DFT results

Within HSE06+D3, cubic magnesium silicide is found to have a static dielectric constant ε_0 of 18.6. Experimentally, it has a static permittivity of 20 (300 K, quoted from Madelung's handbook).